Calculated properties

PBE gives Mo1 N2 V1 (P-6m2) (in the unit cell of NbVN2) a DOS within ~0.2 eV of EF of 0.449 states/eV per atom and a mean magnitude of the group velocity on the Fermi surface of 3.361 10⁵ m/s. r2SCAN gives bcc Ta a DOS within ~0.2 eV of EF of 1.252 states/eV per atom, a mean magnitude of the group velocity on the Fermi surface of 6.193 10⁵ m/s, an orientationally averaged unscreened plasma frequency of 8.867 eV and a directionally averaged resistivity–mean free path product of 4.319 10⁻¹⁶ Ω m². As measured, it has a plasma energy of 6.2 eV. rSCAN predicts that Nb1 Si2 Ta1 (P-6m2) has a DOS within ~0.2 eV of EF of 0.810 states/eV per atom and a mean magnitude of the group velocity on the Fermi surface of 4.116 10⁵ m/s. PBEsol predicts that C2 Si1 Ti1 (R3m) (in the unit cell of GeSiC2) has a DOS within ~0.2 eV of EF of 0.296 states/eV per atom and a mean magnitude of the group velocity on the Fermi surface of 2.150 10⁵ m/s. PBE gives PdTe2 (P-3m1) (+1.6% biaxial strain in the (0001) plane) a DOS within ~0.2 eV of EF of 0.484 states/eV per atom, a mean magnitude of the group velocity on the Fermi surface of 6.485 10⁵ m/s, an orientationally averaged unscreened plasma frequency of 5.356 eV, a Drude plasma frequency for light polarized in the basal plane of 5.550 eV, an ωp ∥ c of 4.945 eV and a directionally averaged resistivity–mean free path product of 13.66 10⁻¹⁶ Ω m². Measurements on PdTe2 (P-3m1) find a plasma energy of 4.5 eV (roughly, in the basal plane, at a low temperature, from the optical conductivity's spectral weight, on a single crystal). Measurements on unstrained PdTe2 (P-3m1) find a plasma energy of 4.5 eV (in the basal plane, 10 K, infrared reflectivity). r2SCAN+SOC gives Al1 Ru1 Ti2 (P3m1) a DOS within ~0.2 eV of EF of 0.786 states/eV per atom and a mean magnitude of the group velocity on the Fermi surface of 2.843 10⁵ m/s. BLYP predicts that Nb2B (P-3m1) has a DOS within ~0.2 eV of EF of 0.727 states/eV per atom. PBEsol gives fluorite-type LaH2 (biaxial ε∥ = +1%, (001) plane) a DOS within ~0.2 eV of EF of 0.321 states/eV per atom, a mean magnitude of the group velocity on the Fermi surface of 5.038 10⁵ m/s, an orientationally averaged unscreened plasma frequency of 3.917 eV, a Drude plasma frequency for light polarized in the basal plane of 3.875 eV, an ωp ∥ c of 4.000 eV and a directionally averaged resistivity–mean free path product of 16.84 10⁻¹⁶ Ω m². Experimentally, LaH2 (Fm-3m) has a plasma energy of 3.88 eV (film, ellipsometry). PBEsol gives Co2 Hf1 Si2 (I4/mmm) a DOS within ~0.2 eV of EF of 0.512 states/eV per atom, a Voigt–Reuss–Hill shear modulus of 114.5 GPa, a modulus of elasticity (Hill average) of 290.1 GPa, a C11 of 327.4 GPa, a C12 of 141.5 GPa and a C13 of 142.4 GPa. r2SCAN gives Cu (biaxial ε∥ = -2.25%, (001) plane) a DOS within ~0.2 eV of EF of 0.282 states/eV per atom, a mean magnitude of the group velocity on the Fermi surface of 11.46 10⁵ m/s, an orientationally averaged unscreened plasma frequency of 9.330 eV, a Drude plasma frequency for light polarized in the basal plane of 9.309 eV, an ωp ∥ c of 9.373 eV and a directionally averaged resistivity–mean free path product of 6.489 10⁻¹⁶ Ω m². Measurements on unstrained Cu (Fm-3m) find a plasma energy of 9.3 eV (bulk, Drude parameter), a plasma energy of 8.7 eV (Drude fit with constant interband permittivity) and a plasma energy of 8.88 eV (Drude fit to measured dielectric function). PBE+SOC predicts that rock-salt ScSe (Fm-3m) has a DOS within ~0.2 eV of EF of 0.642 states/eV per atom and a mean magnitude of the group velocity on the Fermi surface of 6.205 10⁵ m/s. PBEsol predicts that SrZn2Sb2 (P-3m1) (remark: doubtful) has a DOS within ~0.2 eV of EF of 0.043 states/eV per atom. PBE+D3(BJ) gives Cd2 Ge2 La1 (P-3m1) a DOS within ~0.2 eV of EF of 0.467 states/eV per atom. PBEsol predicts that half-Heusler MgAgSb has a DOS within ~0.2 eV of EF of 0.164 states/eV per atom, a mean magnitude of the group velocity on the Fermi surface of 7.229 10⁵ m/s, a Voigt–Reuss–Hill shear modulus of 22.56 GPa, a modulus of elasticity (Hill average) of 60.88 GPa, a C11 of 82.87 GPa and a C12 of 59.56 GPa. Experiment gives MgAgSb (I-4c2) a Young's modulus of 55 GPa (polycrystal, nanostructure, indentation). r2SCAN gives famatinite Cu3SbS4 (external pressure of 12 GPa) a DOS within ~0.2 eV of EF of 0.056 states/eV per atom. PBE predicts that gray tin (Sn) (biaxial ε∥ = -1.2%, (111) plane) has a DOS within ~0.2 eV of EF of 0.076 states/eV per atom, an energy relative to the unstrained structure of 2.822 meV per atom and a mean in-plane stress (negative in compression) of -0.931 GPa. PBE predicts that HfTaCN (P4/mmm) has a DOS within ~0.2 eV of EF of 0.313 states/eV per atom and a mean magnitude of the group velocity on the Fermi surface of 9.099 10⁵ m/s. PBEsol predicts that Cd1 Ge1 Lu1 (P6_3/mmc) (in the unit cell of LuAuGe) has a DOS within ~0.2 eV of EF of 0.403 states/eV per atom, an orientationally averaged unscreened plasma frequency of 4.548 eV, a Drude plasma frequency for light polarized in the basal plane of 4.090 eV, an ωp ∥ c of 5.346 eV, a directionally averaged resistivity–mean free path product of 15.52 10⁻¹⁶ Ω m² and a ρλ perpendicular to the c-axis of 20.20 10⁻¹⁶ Ω m². r2SCAN predicts that Pd (under +3.38% shear between [110] and [001]) has a DOS within ~0.2 eV of EF of 2.005 states/eV per atom, a mean magnitude of the group velocity on the Fermi surface of 2.976 10⁵ m/s, an orientationally averaged unscreened plasma frequency of 7.369 eV, a directionally averaged resistivity–mean free path product of 4.441 10⁻¹⁶ Ω m², an energy relative to the unstrained structure of 3.089 meV per atom and a shearing stress (τ) of 2.132 GPa. In the lab, unstrained Pd (Fm-3m) shows a plasma energy of 5.5 eV. r2SCAN+SOC gives θ-TaN (+3% strain applied along the [0001] axis) a DOS within ~0.2 eV of EF of 0.018 states/eV per atom, an energy relative to the unstrained structure of 23.36 meV per atom and a uniaxial normal stress (compression negative) of 22.81 GPa. LDA predicts that C3 Nb2 Ti1 (Immm) has a DOS within ~0.2 eV of EF of 0.323 states/eV per atom. LDA predicts that rock-salt LaSb (Fm-3m) has a DOS within ~0.2 eV of EF of 0.160 states/eV per atom, a mean magnitude of the group velocity on the Fermi surface of 6.095 10⁵ m/s, a Voigt–Reuss–Hill shear modulus of 34.15 GPa, a modulus of elasticity (Hill average) of 86.61 GPa, a C11 of 157.2 GPa and a C12 of 14.77 GPa. PBEsol predicts that A7 Sb (biaxial ε∥ = -1.5%, (10-10) plane) (remark: doubtful: the k-mesh, or the interpolation on it, may be too coarse) has a DOS within ~0.2 eV of EF of 0.100 states/eV per atom. LDA gives cubic Laves phase LaAl2 (Fd-3m) a DOS within ~0.2 eV of EF of 0.647 states/eV per atom. PBEsol gives Ca2N (R-3m) (at 2 GPa) a DOS within ~0.2 eV of EF of 0.310 states/eV per atom, a mean magnitude of the group velocity on the Fermi surface of 4.415 10⁵ m/s, an orientationally averaged unscreened plasma frequency of 2.704 eV, a Drude plasma frequency for light polarized in the basal plane of 3.226 eV, an ωp ∥ c of 1.054 eV and a directionally averaged resistivity–mean free path product of 30.02 10⁻¹⁶ Ω m². Experimentally, Ca2N (R-3m) at ambient pressure has a plasma energy of 2.78 eV (Drude-Lorentz fit to reflectivity). r2SCAN gives Ga2 Y1 (P6/mmm) (biaxial ε∥ = -2.25%, (11-20) plane) (remark: doubtful: the average over energy may be far from the value at the Fermi level itself, and can even change the other way) a DOS within ~0.2 eV of EF of 0.383 states/eV per atom. PW91 gives TiO (P-6m2) (remark: doubtful) a DOS within ~0.2 eV of EF of 0.034 states/eV per atom. PBE predicts that Ge1 Mg1 Na1 (P4/nmm) (remark: doubtful) has a DOS within ~0.2 eV of EF of 0.472 states/eV per atom. SCAN predicts that B2 NiGa (Pm-3m) (in the unit cell of NiAl) has a DOS within ~0.2 eV of EF of 0.406 states/eV per atom, a mean magnitude of the group velocity on the Fermi surface of 7.270 10⁵ m/s and a largest local magnetic moment (spin contribution) of 0.000 μB. PBE gives Nb (Im-3m) a DOS within ~0.2 eV of EF of 1.532 states/eV per atom and a mean magnitude of the group velocity on the Fermi surface of 5.561 10⁵ m/s. r2SCAN+rVV10 predicts that LiPd2Sn (Fm-3m) has a DOS within ~0.2 eV of EF of 0.376 states/eV per atom and a mean magnitude of the group velocity on the Fermi surface of 9.195 10⁵ m/s. LDA gives N2 Nb1 Ti1 (P-6m2) (in the unit cell of TiMoN2) a DOS within ~0.2 eV of EF of 0.558 states/eV per atom and a mean magnitude of the group velocity on the Fermi surface of 2.648 10⁵ m/s.